β1-Mg₃Nd by SOGGA → net magnetization 0.91 μ_B/atom
Li4SSe (R-3m) by GGA-PBEsol → bulk modulus K 38 GPa
Sr₂MnSeO₆ (#87) by r2SCAN+rVV10 (remark: not the ground state) → net magnetization 0.30 μ_B/atom
CuAsS (#164), -2.4% biaxial strain in the (10-10) plane by r2SCAN+SOC → V/N 18.8 Å^3/atom; vs experiment: unstrained CuAsS (Pnma): volume 19.37 Å³/atom (diffraction)